r2SCAN gives chalcopyrite TlCuS₂ a ΔHf of -0.32 eV/atom. In experiments on it, the formation enthalpy is -93.59 kJ/mol (298 K, EMF with Cu4RbCl3I2 solid electrolyte).